Calculated properties

Q: What does hybrid DFT (HSE06) give for Pb3Ti2SnO9 [P4mm] (-2.4% biaxial strain in the (001) plane, other dimensions held)?
A: The computed E$_{g}$ (direct) is 3.443 eV.

Task: estimate the PET-OMAD-S (machine-learned potential) result for Pt$_{3}$NiAl$_{4}$ [R3, #146] (ε$_{biax}$ = -0.5% in the (0001) plane) (remark: without LO-TO splitting).
Answer: highest Γ-point phonon frequency 368 1/cm

Q: What does PET-OMat-S (machine-learned potential) give for Nb2FeNiS2 [Pm] (remark: doubtful: it relaxed to a cell whose proportions differ from the given one's by over 8%)?
A: The atomic volume is 14.5 Å^3/atom.

Task: estimate the MACE-MPA-0 (machine-learned potential) result for manganous pyrophosphate [P2$_{1}$/c, #14] ((001) plane strained biaxially by +1.6%, remaining dimensions unchanged) (remark: not the ground state).
Answer: strain energy per atom 4.490 meV per atom and mean in-plane stress (negative in compression) 3.586 GPa

Q: What does HSE06@PBE give for Ga$_{2}$AlAs$_{3}$ [Imm2, #44] (ε$_{biax}$ = +1.5% in the (001) plane)?
A: The computed E$_{g}$ (direct) is 1.449 eV.

Task: estimate the HSE03 result for BaZnOSe [Pm] (+3% biaxial strain in the (001) plane, other dimensions held).
Answer: computed band-gap energy 1.86 eV

Q: What does AM05 give for a two-dimensional structure of niobium(IV) selenide?
A: The N(E) within ~0.2 eV of E$_{F}$ is 0.905 states/eV per atom.

Q: What does DFT (PBEsol) give for Li$_{2}$VNbO$_{6}$ [R$\bar{3}$, #148] (in the unit cell of Li$_{2}$TaNbO$_{6}$) (remark: doubtful: a control may not isolate what it is meant to, or may not be quite as described)?
A: The computed band-gap energy is 1.17 eV.

Task: estimate the hybrid DFT (HSE06) result for Ba2ZrTiO6 [Pmm2] (+1.5% uniaxial strain along [001]).
Answer: computed E$_{g}$ (direct) 4.335 eV

Q: What does DFT (PBEsol) give for Rb$_{2}$PdC$_{2}$ [P$\bar{3}$m1, #164]?
A: The atomic volume is 25.8 Å^3/atom.
Measurements on it find a volume of 26.30 Å³/atom (diffraction).

Task: estimate the PBE+D3(BJ) result for silicon(IV) oxide [C2, #5] (remark: doubtful).
Answer: direction-averaged hole mass m$_{h}$ (harmonic mean) 4.667 mₑ

Q: What does DFT (r2SCAN) give for Ta$_{2}$CN [P3m1, #156]?
A: The N(E) within ~0.2 eV of E$_{F}$ is 0.531 states/eV per atom.

Q: What does DFT (PBE) give for Pb6SeS5 [C2/m]?
A: The atomic volume is 27.6 Å^3/atom.

Task: estimate the DFT (LDA) result for CaHfPt$_{2}$ [Amm2, #38] (in the unit cell of BaHfPt$_{2}$).
Answer: N(E) within ~0.2 eV of E$_{F}$ 0.558 states/eV per atom and mean carrier speed at the Fermi energy 4.844 10⁵ m/s

Q: What does PET-OMAD-S (machine-learned potential) give for Hf$_{2}$Zr$_{3}$TiN$_{6}$ [P3m1, #156] (remark: without LO-TO splitting)?
A: The highest Γ-point phonon frequency is 560 1/cm.

Task: estimate the DFT (r2SCAN) result for rocksalt holmium monoantimonide.
Answer: atomic volume 29.8 Å^3/atom
In the lab, HoSb (Fm-3m) shows a volume of 28.79 Å³/atom (diffraction).

Q: What does LDA (VWN) give for Pd2Si [P-62m] (+2.4% uniaxial strain along [1-100])?
A: The N(E) within ~0.2 eV of E$_{F}$ is 0.212 states/eV per atom.

Q: What does DFT (PBEsol) give for Sn$_{2}$GeTe$_{3}$ [P$\bar{3}$m1, #164] (ε$_{biax}$ = +2% in the (0001) plane)?
A: The atomic volume is 29.7 Å^3/atom.

Task: estimate the DFT (PBEsol) result for Na$_{2}$TaNbO$_{6}$ [R3, #146].
Answer: electron effective mass 0.61 mₑ

Q: What does LDA (VWN) give for MoVS4 [P-6m2] (+1.5% biaxial strain in the (0001) plane)?
A: The net magnetization is 0.00 μB/atom.

Task: estimate the DFT (PBEsol) result for α-gallia (ε$_{biax}$ = +2% in the (0001) plane).
Answer: ε$_{⊥}$ (normal to the (0001) plane) -1.476 %

Q: What does DFT (PBEsol) give for ordered In$_{0.5}$Ga$_{0.5}$Sb [P3m1, #156] (-3% axial strain in the [11$\bar{2}$0] direction)?
A: The min. optical phonon freq. at Γ (imag. as negative) is 26.58 1/cm.

Q: What does DFT (LDA) give for lithium zinc antimonide [P6$_{3}$mc, #186] (-1.2% axial strain in the [010] direction)?
A: The electron effective mass is 0.33 mₑ.

Q: What does AM05 give for HfZrTi$_{2}$O$_{8}$ [Cmm2, #35] (-0.5% axial strain in the [100] direction) (remark: doubtful: the result may have an error that comes from the set-up or the analysis)?
A: The electron effective mass is 1.89 mₑ.

Q: What does DFT (r2SCAN) give for a sheet of AuBr (+1% biaxial strain in its plane)?
A: The ionisation energy is 5.57 eV.

Task: estimate the PET-OMAD-S (machine-learned potential) result for ordered HgS$_{0.5}$Se$_{0.5}$ [Cm, #8].
Answer: bulk elastic modulus 53 GPa

Task: estimate the DFT (r2SCAN) result for In6NAs5 [P3m1].
Answer: formation enthalpy -0.22 eV atom⁻¹

Q: What does rSCAN give for Mg$_{2}$ZnO$_{3}$ [P$\bar{3}$m1, #164] ((0001) plane strained biaxially by +2%, remaining dimensions unchanged)?
A: The computed band-gap energy is 3.84 eV.

Q: What does SCAN give for AsGaB$_{2}$N$_{4}$ [Pm, #6]?
A: The N(E) within ~0.2 eV of E$_{F}$ is 0.025 states/eV per atom.

Task: estimate the LDA (VWN) result for MoAg [P-6m2].
Answer: N(E) within ~0.2 eV of E$_{F}$ 0.728 states/eV per atom and mean carrier speed at the Fermi energy 5.995 10⁵ m/s

Q: What does rSCAN give for Nb3TiO8 [C2/m]?
A: The N(E) within ~0.4 eV of E$_{F}$ is 0.423 states/eV per atom and the spin polarization near the Fermi level is 39.25 %.

Task: estimate the DFT (PBE) result for ordered In$_{0.75}$Al$_{0.25}$As [R3m, #160].
Answer: atomic volume 28.0 Å^3/atom